Simulation summary

cubic rubidium hexaiodotellurate | mBJ | calculated TB-mBJ bandgap: 1.55 eV [experimental value: Rb2TeI6 (P4/mnc): optical gap = 1.43 eV (optical)]